## M-yttrium orthotantalate (space group No. 15)
HSE06@PBE results
computed direct gap Eg,dir: 6.045 eV
expt.: optical gap 5.0 eV (single crystal, absorption edge from Tauc plots of polarized transmittance)